Simulation summary

Q: What does HSE06 give for TaBa$_{2}$RbO$_{5}$ in Immm (remark: without LO-TO splitting)?
A: The highest phonon wavenumber at q = 0 (without LO–TO splitting) is 693 cm^-1.

Task: estimate the HSE06 result for high-temperature Ru$_{2}$Ge$_{3}$ (at 6 GPa) (remark: without LO-TO splitting).
Answer: highest phonon wavenumber at q = 0 (without LO–TO splitting) 355 cm^-1

Task: estimate the r2SCAN+D3(BJ) result for C$_{3}$FN in P2$_{1}$/m (remark: without LO-TO splitting).
Answer: highest phonon wavenumber at q = 0 (without LO–TO splitting) 2419 cm^-1

Q: What does HSE06 give for Au$_{2}$CaGeS$_{4}$ in I222 (constrained to the CaAg$_{2}$GeS$_{4}$ lattice) (remark: without LO-TO splitting)?
A: The highest phonon wavenumber at q = 0 (without LO–TO splitting) is 389 cm^-1.

Task: estimate the PBEsol result for WSi$_{5}$C$_{6}$ in P3m1 (remark: without LO-TO splitting).
Answer: highest phonon wavenumber at q = 0 (without LO–TO splitting) 884 cm^-1

Q: What does SevenNet-l3i5 (machine-learned potential) give for Ag$_{4}$PdCa in F$\bar{4}$3m (biaxial ε$_{∥}$ = +1%, (111) plane) (remark: without LO-TO splitting)?
A: The highest phonon wavenumber at q = 0 (without LO–TO splitting) is 231 cm^-1.

Task: estimate the LDA result for C54 TiGe2 in Fddd (-1% uniaxial strain along [001]) (remark: without LO-TO splitting).
Answer: highest phonon wavenumber at q = 0 (without LO–TO splitting) 335 cm^-1

Task: estimate the r²SCAN result for Zn$_{3}$MgS$_{2}$Se$_{2}$ in R3m ([0001] axis strained uniaxially by +0.5%) (remark: without LO-TO splitting).
Answer: highest phonon wavenumber at q = 0 (without LO–TO splitting) 378 cm^-1

Q: What does r²SCAN give for Zn$_{3}$HgMg$_{2}$S$_{6}$ in P3m1 (remark: without LO-TO splitting)?
A: The highest phonon wavenumber at q = 0 (without LO–TO splitting) is 408 cm^-1.

Task: estimate the LDA result for PtSBr2 in P21/m (-2% biaxial strain in the (100) plane) (remark: without LO-TO splitting).
Answer: highest phonon wavenumber at q = 0 (without LO–TO splitting) 395 cm^-1

Task: estimate the r²SCAN result for GaAlAu$_{4}$Mg$_{2}$Ca$_{2}$ in C222 (biaxial ε$_{∥}$ = -3%, (010) plane) (remark: without LO-TO splitting).
Answer: highest phonon wavenumber at q = 0 (without LO–TO splitting) 344 cm^-1

Task: estimate the LDA result for In2Al3As2Sb3 in R3m (remark: without LO-TO splitting).
Answer: highest phonon wavenumber at q = 0 (without LO–TO splitting) 362 cm^-1

Q: What does r²SCAN give for Ti3Zn2Ga in P4/mmm (+0.75% biaxial strain in the (001) plane) (remark: without LO-TO splitting)?
A: The highest phonon wavenumber at q = 0 (without LO–TO splitting) is 258 cm^-1.

Q: What does PBEsol+D3 give for GaCaH$_{5}$ in F$\bar{4}$3m (remark: without LO-TO splitting)?
A: The highest phonon wavenumber at q = 0 (without LO–TO splitting) is 1850 cm^-1.

Q: What does vdW-DF2 give for ZnCdO2 in P4/mmm (+2.4% uniaxial strain along [001]) (remark: without LO-TO splitting)?
A: The highest phonon wavenumber at q = 0 (without LO–TO splitting) is 389 cm^-1.

Task: estimate the HSE06 result for AgYS$_{2}$ in P$\bar{3}$m1 (remark: without LO-TO splitting).
Answer: highest phonon wavenumber at q = 0 (without LO–TO splitting) 279 cm^-1

Q: What does PBEsol give for GaInMo$_{2}$O$_{8}$ in Imm2 (remark: without LO-TO splitting)?
A: The highest phonon wavenumber at q = 0 (without LO–TO splitting) is 723 cm^-1.

Q: What does PBEsol give for FeSi-type AlPt (remark: without LO-TO splitting)?
A: The highest phonon wavenumber at q = 0 (without LO–TO splitting) is 345 cm^-1.

Q: What does LDA give for SiGe$_{4}$C in P3m1 (ε = +2.25% along [1$\bar{1}$00], all other strain components zero) (remark: without LO-TO splitting)?
A: The highest phonon wavenumber at q = 0 (without LO–TO splitting) is 647 cm^-1.

Q: What does PET-OMAD-S (machine-learned potential) give for TaVB4 in P6/mmm (remark: without LO-TO splitting)?
A: The highest phonon wavenumber at q = 0 (without LO–TO splitting) is 856 cm^-1.

Task: estimate the PET-OMAD-S (machine-learned potential) result for Ca$_{4}$CsAs$_{3}$ in P4/mmm (remark: without LO-TO splitting).
Answer: highest phonon wavenumber at q = 0 (without LO–TO splitting) 238 cm^-1

Q: What does PBEsol give for AuScSr$_{2}$O$_{6}$ in Fm$\bar{3}$m (remark: without LO-TO splitting)?
A: The highest phonon wavenumber at q = 0 (without LO–TO splitting) is 789 cm^-1.

Q: What does PBEsol give for Sn$_{2}$Si$_{3}$ in C2/m (remark: without LO-TO splitting)?
A: The highest phonon wavenumber at q = 0 (without LO–TO splitting) is 479 cm^-1.

Q: What does rVV10 give for MoNa$_{2}$Br$_{6}$ in R$\bar{3}$ ([11$\bar{2}$0] axis strained uniaxially by -1.5%) (remark: without LO-TO splitting)?
A: The highest phonon wavenumber at q = 0 (without LO–TO splitting) is 221 cm^-1.

Task: estimate the MACE-MPA-0 (machine-learned potential) result for Cr$_{4}$TaTi in F$\bar{4}$3m (ε$_{biax}$ = +2% in the (110) plane, all other strains zero) (remark: without LO-TO splitting).
Answer: highest phonon wavenumber at q = 0 (without LO–TO splitting) 280 cm^-1

Task: estimate the PET-MAD-S 1.6 (machine-learned potential) result for Cu$_{2}$RhSc in P4/mmm (remark: without LO-TO splitting).
Answer: highest phonon wavenumber at q = 0 (without LO–TO splitting) 265 cm^-1

Q: What does r²SCAN give for SnIn$_{2}$GeS$_{4}$ in P2/m (remark: without LO-TO splitting)?
A: The highest phonon wavenumber at q = 0 (without LO–TO splitting) is 212 cm^-1.

Task: estimate the r²SCAN result for NaO$_{3}$ in P2$_{1}$ (at 10 GPa) (remark: without LO-TO splitting).
Answer: highest phonon wavenumber at q = 0 (without LO–TO splitting) 1105 cm^-1

Q: What does PET-OMat-S (machine-learned potential) give for CrB-type ScSi (at 5 GPa) (remark: without LO-TO splitting)?
A: The highest phonon wavenumber at q = 0 (without LO–TO splitting) is 408 cm^-1.

Q: What does r²SCAN give for YSH in P6$_{3}$/mmc (biaxial ε$_{∥}$ = -2%, (11$\bar{2}$0) plane) (remark: without LO-TO splitting)?
A: The highest phonon wavenumber at q = 0 (without LO–TO splitting) is 1251 cm^-1.

Q: What does rVV10 give for TiSnO$_{3}$ in P2$_{1}$/m (biaxial ε$_{∥}$ = -2.4%, (010) plane) (remark: without LO-TO splitting)?
A: The highest phonon wavenumber at q = 0 (without LO–TO splitting) is 758 cm^-1.
In experiments on unstrained TiSnO3 (R-3), the highest zone-centre phonon is 706 cm⁻¹ (powder, 300 K, Raman).

Q: What does LDA give for TlAsTe2 in R3m (remark: without LO-TO splitting)?
A: The highest phonon wavenumber at q = 0 (without LO–TO splitting) is 176 cm^-1.